{"formula": "TaNbCN", "sg": "P3m1, No. 156", "xc": "PW91", "electronic density of states near the Fermi level (within about 0.2 eV) [states/eV per atom]": 0.602, "Fermi velocity averaged over the Fermi surface [10⁵ m/s]": 3.374}
{"formula": "rutile rhodium dioxide", "xc": "PET-OMAD-S (machine-learned potential)", "C11 [GPa]": 263.2, "C12 [GPa]": 267.3, "C13 [GPa]": 186.6, "C33 [GPa]": 535.9, "C44 [GPa]": 118.2}
{"formula": "HfTiN2", "sg": "P4/mmm", "case": "1 + 1 superlattice", "xc": "GGA-PBEsol", "remark": "doubtful", "electron-phonon resistivity at 300 K [μΩ-cm]": 19}
{"formula": "Hf2TaWN2", "sg": "P4mm", "xc": "GGA-PBEsol", "bulk modulus B0 [GPa]": 175}
{"formula": "cubic boron arsenide", "sg": "F-43m, No. 216", "case": "-2.25% uniaxial strain along [110]", "xc": "GFN1-xTB (tight binding)", "theoretical direct gap Eg,dir [eV]": 3.152, "measured": "unstrained BAs (zinc blende, F-43m): smallest direct gap = 4.12 eV (300 K, spectroscopic ellipsometry)"}
{"formula": "KI", "sg": "Fm-3m", "case": "at 1 GPa", "xc": "GGA-PBEsol", "remark": "without LO-TO splitting", "highest optical phonon frequency at Γ [1/cm]": 116, "measured": "KI (Fm-3m): highest zone-centre phonon = 101 cm⁻¹ (film, far-infrared transmission)"}
{"formula": "RuTi", "sg": "Pm-3m, No. 221", "case": "on the lattice of RuAl", "xc": "GGA-PBEsol", "electronic density of states near the Fermi level (within about 0.2 eV) [states/eV per atom]": 0.261, "Fermi velocity averaged over the Fermi surface [10⁵ m/s]": 7.457, "G_Hill [GPa]": 139.1, "Young's modulus (Voigt–Reuss–Hill average) [GPa]": 363.1, "C11 [GPa]": 557.9, "C12 [GPa]": 187.6}
{"formula": "H-phase Ti2AlN", "case": "+0.5% biaxial strain in the (0001) plane", "xc": "GGA-PBEsol", "electronic density of states near the Fermi level (within about 0.2 eV) [states/eV per atom]": 0.464, "strain energy [meV per atom]": 0.656, "average in-plane stress (σxx + σyy)/2 (tensile > 0) [GPa]": 1.693}
{"formula": "Hf2CN", "sg": "P4/mmm, No. 123", "xc": "DFT-LDA", "bulk modulus B0 [GPa]": 288}
{"formula": "rock-salt calcium telluride", "case": "-2% biaxial strain in the (111) plane", "xc": "vdW-DF", "mean atomic volume [Å^3/atom]": 33, "measured": "unstrained CaTe (Fm-3m): volume = 31.93 Å³/atom (diffraction)"}
{"formula": "SrAl2", "sg": "Fd-3m, No. 227", "case": "on the lattice of SrRh2", "xc": "GGA-PBE", "electronic density of states near the Fermi level (within about 0.2 eV) [states/eV per atom]": 0.469}
{"formula": "zinc-blende beryllium selenide", "sg": "F-43m, No. 216", "xc": "PET-OMAD-S (machine-learned potential)", "remark": "without LO-TO splitting", "highest optical phonon frequency at Γ [1/cm]": 507, "measured": "BeSe (F-43m): highest zone-centre phonon = 501 cm⁻¹ (film, Raman scattering)"}
{"formula": "rock-salt PbSe", "sg": "Fm-3m", "case": "+3.6% uniaxial strain along [001]", "xc": "GGA-PBEsol", "wavenumber of the lowest-lying optical phonon at the Brillouin zone centre (negative if imaginary) [1/cm]": -43.78}
{"formula": "α-zirconium", "case": "at 4 GPa", "xc": "EAM (force field)", "remark": "without LO-TO splitting", "highest optical phonon frequency at Γ [1/cm]": 185}
{"formula": "SnAl2C2", "sg": "P-3m1, No. 164", "xc": "SevenNet-l3i5 (machine-learned potential)", "wavenumber of the lowest-lying optical phonon at the Brillouin zone centre (negative if imaginary) [1/cm]": -148.5}
{"formula": "NbRuRhCu", "sg": "P4mm, No. 99", "xc": "PET-OMat-S (machine-learned potential)", "wavenumber of the lowest-lying optical phonon at the Brillouin zone centre (negative if imaginary) [1/cm]": 101.6}
{"formula": "rock-salt strontium selenide", "xc": "GGA-PBEsol", "bulk modulus B0 [GPa]": 45, "measured": "bulk modulus = 43 GPa (rock-salt)"}
{"formula": "AlBP2", "sg": "P-4m2, No. 115", "case": "-1% uniaxial strain along [100]", "xc": "GGA-PBEsol", "mean atomic volume [Å^3/atom]": 16}
{"formula": "CaCAs2", "sg": "R-3m, No. 166", "xc": "GGA-PBEsol", "wavenumber of the lowest-lying optical phonon at the Brillouin zone centre (negative if imaginary) [1/cm]": 89.23}
{"formula": "LiPdAl2", "sg": "Fm-3m, No. 225", "xc": "optB88-vdW", "theoretical VBM–CBM gap [eV]": 0.0}
{"formula": "CsCl-type PdIn", "xc": "GGA-PBEsol", "C44 [GPa]": 56.88, "Poisson's ratio from the Hill-averaged bulk and shear moduli": 0.387, "aggregate compressional wave velocity VP [km s⁻¹]": 4.130, "S-wave velocity of the polycrystalline material [km s⁻¹]": 1.773, "θD from the mean sound velocity [K]": 231.8}
{"formula": "fluorite-type cobalt disilicide", "sg": "Fm-3m, No. 225", "case": "at 20 GPa", "xc": "r²SCAN", "electron-phonon resistivity at 300 K [μΩ-cm]": 7, "measured": "CoSi2 (fluorite, Fm-3m) at ambient pressure: resistivity = 15 μΩ cm (298 K, approximate)"}
{"formula": "zinc-blende aluminum arsenide", "sg": "F-43m, No. 216", "case": "+1.6% uniaxial strain along [001], other dimensions held", "xc": "GW (G0W0@PBE)", "theoretical direct gap Eg,dir [eV]": 2.784, "measured": "unstrained AlAs (F-43m): smallest direct gap = 3.01 eV (300 K)"}
{"formula": "VFeSb", "sg": "F-43m, No. 216", "case": "on the lattice of NbFeSb", "xc": "GGA-PBEsol", "magnetization M [μ_B/atom]": 0.0}
{"formula": "inverse perovskite Sc3AlN", "xc": "GGA-PBEsol", "ΔEf [eV atom⁻¹]": -1.2}
{"formula": "theta-Al2Cu", "xc": "PW91", "theoretical VBM–CBM gap [eV]": 0.0, "measured": "band gap = 0 eV (Al2Cu type, a metal, no gap)"}
{"formula": "zinc germanium nitride", "sg": "R-3m, No. 166", "case": "+1% biaxial strain in the (0001) plane", "xc": "GGA-PBEsol", "theoretical direct gap Eg,dir [eV]": 0.982, "measured": "unstrained ZnGeN2 (orthorhombic, Pna21): band gap = 3.3 eV"}
{"formula": "zinc-blende boron phosphide", "case": "at 8 GPa", "xc": "GGA-PBE", "electron effective mass m* [m0]": 0.31, "measured": "BP (zincblende, F-43m) at ambient pressure: electron mass = 0.67 m_e (300 K)"}
{"formula": "hexagonal cadmium telluride", "xc": "GGA-PBE", "ΔEf [eV atom⁻¹]": -0.5, "measured": "CdTe (zincblende, F-43m): formation enthalpy = -22.1 kcal/mol"}
{"formula": "T2-MgAl2C2", "case": "at 8 GPa", "xc": "GGA-PBEsol", "hole eff. mass (directional harmonic avg.) [m0]": 0.612}
{"formula": "copper", "sg": "Fm-3m, No. 225", "case": "-0.75% biaxial strain in the (001) plane", "xc": "DFT-LDA", "electronic density of states near the Fermi level (within about 0.2 eV) [states/eV per atom]": 0.276, "Fermi velocity averaged over the Fermi surface [10⁵ m/s]": 11.50, "intraband plasma frequency ωp (isotropic average) [eV]": 9.535, "ab-plane unscreened plasma frequency [eV]": 9.531, "c-axis Drude plasma frequency [eV]": 9.541, "direction-averaged ρλ [10⁻¹⁶ Ω m²]": 6.278, "measured": "unstrained Cu (Fm-3m): plasma energy = 9.3 eV (optical constants), plasma energy = 8.76 eV (Drude fit to optical data), plasma energy = 9.04 eV (unscreened Drude value)"}
{"formula": "ordered Mg2Sn0.25Si0.75", "sg": "Pm-3m, No. 221", "xc": "GGA-PBE", "S-wave velocity of the polycrystalline material [km s⁻¹]": 3.943, "θD from the mean sound velocity [K]": 458.8}